Sn3GeSi2N8 (Pm), +1.5% biaxial strain in the (010) plane | PBE0@PBE | calculated minimum vertical band gap: 2.972 eV
Ge2BiSbTe5 (R3m, #160) | DFT (LDA) | calculated minimum vertical band gap: 0.284 eV
TiO2-II (Pbcn), -1.5% biaxial strain in the (001) plane | HSEsol | calculated minimum vertical band gap: 4.053 eV [experiment: unstrained TiO2 (anatase, I41/amd): smallest direct gap 3.5 eV]
Pb2SnTiO6 (R3m, #160) | DFT-HSE06 | calculated minimum vertical band gap: 4.241 eV
ScAlN2 (P4/mmm, #123), sheared by +3% between the [100] and [001] axes | GW (G₀W₀@PBE) | calculated minimum vertical band gap: 1.711 eV
8H-zinc(II) sulfide, -0.8% (0001) biaxial strain | SCAN | calculated minimum vertical band gap: 2.700 eV [experiment: unstrained ZnS (8H, P63mc): band gap 3.83 eV]
indium(II) selenide (InSe) (Pnnm, #58), in the InS lattice | HSE06@PBE | calculated minimum vertical band gap: 1.890 eV [experiment: unstrained InSe (rhombohedral, R3m): smallest direct gap 1.35 eV]
tetragonal barium titanium oxide (P4mm, #99), +1% (001) biaxial strain | DFT-HSE06 | calculated minimum vertical band gap: 3.514 eV [experiment: unstrained BaTiO3 (P4mm): smallest direct gap 3.05 eV (298 K, optical absorption)]
vacancy-ordered double perovskite caesium hexachloroplumbate(IV), uniaxial strain ∥ [111]: +2.25%, transverse dimensions constant | HSE06@PBE | calculated minimum vertical band gap: 2.578 eV
zirconium(IV) chloride (ZrCl4) (P2/c, #13) | HSE06@PBE | calculated minimum vertical band gap: 5.194 eV
Sr2TiSnO6 (Fm-3m, #225) | LAK | calculated minimum vertical band gap: 3.583 eV
butter of antimony (SbCl3) (R-3, #148) | HSE06@PBE | calculated minimum vertical band gap: 4.368 eV
Mg2Zn4Se3Te3 (P3m1, #156) | DFT-PBEsol | calculated minimum vertical band gap: 0.664 eV
Sr2ZrHfO6 (P4/mmm, #123) | HSE06@PBE | calculated minimum vertical band gap: 5.377 eV
wurtzite cadmium(II) selenide (P63mc, #186) | WC+SOC | calculated minimum vertical band gap: 0.374 eV [experiment: band gap 1.75 eV (n-type)]
hafnium germanate (HfGeO4) (Cmmm, #65), -2.4% (010) biaxial strain | GW (G₀W₀@LDA) | calculated minimum vertical band gap: 4.024 eV
cubic perovskite BZO, (110) plane strained biaxially by +2.4%, remaining dimensions unchanged | GW (G₀W₀@PBE) | calculated minimum vertical band gap: 4.523 eV [experiment: unstrained BaZrO3 (cubic perovskite, Pm-3m): smallest direct gap 4.86 eV (UV-visible transmittance)]
hafnium zirconate (HfZrO4) (P4/mmm, #123) | HSE06@PBE | calculated minimum vertical band gap: 5.301 eV
Bi2Sb2STe5 (Pm) | HSE06@PBE | calculated minimum vertical band gap: 0.642 eV
lead zirconate titanate 50/50 (Pb2ZrTiO6) (I4mm, #107) | DFT (LDA) | calculated minimum vertical band gap: 2.480 eV
MgZn5Te6 (Cm, #8) | HSE06@PBE | calculated minimum vertical band gap: 1.956 eV
WMoTe4 (P-6m2) | rev-vdW-DF2 | calculated minimum vertical band gap: 0.923 eV
orthorhombic perovskite sodium tantalum oxide (Pnma, #62), +2% [001] uniaxial strain | HSE06@PBE | calculated minimum vertical band gap: 4.306 eV [experiment: unstrained NaTaO3 (perovskite, Pnma): band gap 4.0 eV (powder, solid-state synthesis at 850 °C)]
Sc2In2GaN5 (Imm2, #44) | DFT-PBEsol | calculated minimum vertical band gap: 1.143 eV
germanium(IV) bromide (GeBr4) (P-43m, #215), +3% (001) biaxial strain | LAK | calculated minimum vertical band gap: 3.099 eV
LiTaO3 (R-3c), at 8 GPa | DFT-PBEsol | calculated minimum vertical band gap: 3.431 eV [experiment: LiTaO3 (R3c) at ambient pressure: smallest direct gap 4.9 eV (298 K)]
CsRbAl2BrCl5 (Imm2, #44) | HSE06@PBE | calculated minimum vertical band gap: 2.828 eV
Mg3Zn2Cd3Se8 (Pm, #6), in the Mg3Zn2Cd3S8 lattice | HSE06@PBE | calculated minimum vertical band gap: 1.968 eV
GaS, sheet, -0.8% uniaxial strain along a shortest lattice vector | HSE06@PBE | calculated minimum vertical band gap: 3.766 eV
AlB5P6 (P-62m, #189) | PBE+D3(BJ) | calculated minimum vertical band gap: 0.471 eV
Cs2Pb2Cl3Br3 (P-4m2, #115) | DFT-HSE06 | calculated minimum vertical band gap: 2.736 eV [experiment: CsPbBr1.5Cl1.5 (alloy, Pnma): band gap 2.6 eV (diffuse reflectance)]
silver(I) sulfide (Ag2S) (Cmcm, #63), +1.2% (100) biaxial strain | PBE0 | calculated minimum vertical band gap: 2.497 eV [experiment: unstrained Ag2S (P21/c): band gap 1.06 eV]